DFT (PBEsol) gives CrB-type HfAl a formation energy of -0.41 eV/atom. In experiments on HfAl (Cmcm), the formation enthalpy is -79.79 kJ/mol, or -0.4135 eV/atom (direct synthesis calorimetry).
PBE0 gives ZnGa2GeN4 (Pmm2, No. 25) (on the lattice of ZnGa2SnN4) a calculated E_gap of 2.03 eV. In the lab, unstrained ZnGa2GeN4 (alloy, P63mc) shows a band gap of 3.02 eV.
PBE0 predicts that Ba6SeSTe4 (C2/m, No. 12) has a calculated direct band gap of 3.208 eV.
DFT (PBEsol) gives Sr4BaS5 (I4/mmm) a lowest optical phonon frequency at Γ (imaginary shown as negative) of 46.42 1/cm, a mean high-frequency relative permittivity of 4.884, a directionally averaged lattice thermal conductivity κL at 300 K of 5.853 W m-1 K-1, a κph(300 K) perpendicular to the c axis of 6.646 W m-1 K-1, a κl,avg (300 K, no isotope scattering) of 5.885 W m-1 K-1 and a n∞ (orientational average) of 2.210.
DFT (PBEsol) predicts that TiSiO4 (I-4, No. 82) (-1% biaxial strain in the (001) plane) has a calculated E_gap of 4.10 eV.
DD-PBE0 gives InAl3As2Sb2 (R3m, No. 160) a calculated direct band gap of 0.909 eV.
evGW0@r2SCAN predicts that Na7BiO6 (R3) has a calculated direct band gap of 3.585 eV.
PET-OMat-S (machine-learned potential) predicts that Hf3ZrCN3 (Pm-3m, No. 221) (+0.8% biaxial strain in the (110) plane) has an average volume per atom of 12.1 Å³/atom.
r2SCAN meta-GGA gives ScAgS2 (P3m1, No. 156) a static εr of 17.4.
HSE06 hybrid DFT gives SrCoO6Br (P312, No. 149) (+1% uniaxial strain along [0001]) a calculated E_gap of 2.85 eV.
M06 predicts that Li4Ag4SeS3 (Cm, No. 8) has a calculated E_gap of 2.72 eV.
r2SCAN meta-GGA predicts that SrPbSO6 (P312, No. 149) has an average volume per atom of 13.4 Å³/atom.